Calculated properties

TaNbW6 (space group P4/mmm) was studied in r²SCAN, where its lattice constant a equals 4.518 Å and its lattice constant c equals 6.389 Å.
Co substituting for B (7-fold site) in α-B (space group R-3m) (1 in 48) was studied in r²SCAN, where its lattice constant a equals 4.950 Å, its lattice constant c equals 12.54 Å, its mean distance from the doped site to its 7 nearest neighbours equals 2.005 Å and its change in volume per atom equals 1.197 %.
Within HSE, a Rh_Mg center in zinc blende MgSe (x_Rh = 6.25%) is found to have a lattice constant a of 5.946 Å, a mean distance from the doped site to its 4 nearest neighbours of 2.538 Å and a change in volume per atom of -0.358 %.
Within r²SCAN, Ag substituting for Cu in Ca2LaCu (space group P4mm) (1 in 8) is found to have a lattice constant a of 3.669 Å, a lattice constant c of 9.690 Å, a mean distance from the doped site to its 8 nearest neighbours of 3.190 Å and a change in volume per atom of 0.719 %.
Within r²SCAN, Ag17PdZn2Al4 (space group I4mm) is found to have a lattice constant a of 5.658 Å and a lattice constant c of 24.67 Å.
Cs2IrClBr5 (space group I4mm) was studied in r²SCAN, where its lattice constant a equals 7.443 Å, its lattice constant c equals 11.01 Å, its density equals 4.863 g/cm³, its mean distance to the nearest neighbour equals 2.735 Å and its shortest distance between two atoms equals 2.366 Å.
Within r²SCAN, NaRuPb2O6 (space group P21/c) is found to have a lattice constant a of 5.556 Å, a lattice constant b of 5.783 Å, a lattice constant c of 9.732 Å, a density of 8.075 g/cm³, a mean distance to the nearest neighbour of 2.037 Å and a β of the conventional cell of 123.4 °.
Within r²SCAN, La3Cu4P4O2 (space group I4/mmm) is found to have a lattice constant a of 4.040 Å, a lattice constant c of 26.93 Å, a density of 6.249 g/cm³, a mean distance to the nearest neighbour of 2.390 Å and a shortest distance between two atoms of 2.257 Å. When La3Cu4P4O2 (I4/mmm) is measured, a = 4.033, c = 26.765 Å.